Calculated properties

Ba3SiSe5 (P63mc, #186) by r2SCAN => volume 35.4 Å³/atom
BaK2Te2 (P-3m1, #164), compare: mixture by RPBE against the same mixture => energy in RPBE above the mixture of its competing phases 52 meV per atom
Ge3N4 (I-42m, #121) by r2SCAN => shear modulus 91 GPa, Young's modulus 230 GPa [measured: Ge3N4 (Fd-3m): shear modulus 188 GPa (laser ultrasonics)]
PdNi2Ba2O5 (I-4m2, #119) by r2SCAN => largest atomic moment 1.51 μB, magnetisation 0.00 T, lead of parallel spins over the best other order -183 meV per magnetic atom
PdSi6 (P21/m, #11) by r2SCAN => density 3.45 g/cm³, energy above competing phases 53 meV/atom, cohesive energy 4.68 eV/atom, states at Fermi level 0.09 per eV per atom
Ta2WC2 (I4/mmm), (110) surface by PBEsol => surface energy 2.04 J/m2
Ba2V3PF24 (R-3, #148) by HSE06 => volume 35.9 Å³/atom
AlZrMoS5 (C2/m) by r2SCAN+rVV10 => volume 19.8 Å³/atom